{"compound": "orthorhombic GeSe", "system": "freestanding sheet, number of layers: 2", "method": "HSE06@PBE", "ionization potential [eV]": 4.81, "measured": "GeSe (orthorhombic (GeS-type, Pnma)): ionisation energy = 5.47 eV (photoemission)"}
{"compound": "In2AsSb(010)", "space_group": "Cm", "system": "slab thickness = 5.7 Å", "method": "PBEsol", "mean nearest-neighbour (NN) spacing [Å]": 2.848, "slab thickness d between the centres of the outermost atoms [Å]": 3.738, "shortest interatomic distance [Å]": 2.820}
{"compound": "CdSnAs2(11-20)", "space_group": "R-3m", "system": "slab thickness = 6.0 Å", "method": "r2SCAN", "E_vac − EF [eV]": 4.59}
{"compound": "Ga2AlN3(010)", "space_group": "Immm", "system": "slab thickness = 6.2 Å", "method": "PBE0@PBE", "calculated smallest direct gap [eV]": 2.834, "measured": "Ga2AlN3 (alloy, P63mc): band gap = 4.09 eV (film, photoluminescence peak)"}
{"compound": "hexagonal GeSb2Te4(10-11)", "space_group": "R-3m", "system": "slab thickness = 7.5 Å", "method": "PBE", "E_vac − EF [eV]": 4.90}
{"compound": "HfTiSi8C10", "space_group": "Cm", "method": "MACE-MPA-0 (machine-learned potential)", "isotropic shear modulus μ (Hill approximation) [GPa]": 98.99, "Young's modulus (Voigt–Reuss–Hill average) [GPa]": 252.8, "highest Gamma-point phonon wavenumber of the calculated cell [cm⁻¹]": 746.3, "enthalpy of mixing ΔH_mix from the Imm2 end members TiSi4C5 and HfSi4C5 [meV atom⁻¹]": -3.148}
{"compound": "Bi2Sb2SeTe5", "space_group": "Pm", "method": "LDA", "remark": "doubtful: the gap is so narrow that the bands may be crossed or inverted", "calculated energy gap [eV]": 0.14}
{"compound": "Na2CoGaO4(010)", "space_group": "C2/m", "system": "slab thickness = 4.4 Å", "method": "r2SCAN+rVV10", "E_vac − E_CBM [eV]": 3.59}
{"compound": "rucklidgeite (PbBi2Te4)", "space_group": "R-3m", "system": "freestanding sheet, layer count 1", "method": "LDA", "ionization potential [eV]": 5.48}
{"compound": "TiSnO4", "space_group": "I-4m2", "system": "Ta substituting for Sn, 1 in 5", "method": "PBE", "remark": "doubtful: the moment doesn't fit the electron count, so bands are partly filled on this k-mesh", "M_tot per cell [μ_B]": 0.777, "maximum local spin moment [μ_B]": 0.158}
{"compound": "PbZnSe2", "space_group": "R3m", "system": "freestanding sheet, number of layers: 2", "method": "LDA", "remark": "doubtful", "ionization potential [eV]": 5.74}
{"compound": "α-SnSe", "space_group": "Pnma", "system": "sheet, 1 layer", "method": "HSEsol", "ionization potential [eV]": 4.69, "measured": "SnSe (orthorhombic (GeS-type, Pnma)): ionisation energy = 4.92 eV ((100) face, XPS secondary cut-off)"}